First-principles data

In experiments on BaCd2As2 (P-3m1) at ambient pressure, the band gap is 0.73 eV (powder, photoluminescence). With PBEsol, we obtain for CaAl2Si2-type BaCd2As2 (at 1 gigapascals) a calculated energy gap of 0.35 eV.
With r2SCAN+D3(BJ), we obtain for arsenic oxychloride (space group P4/nmm) an atomic volume of 15.6 Å^3/atom.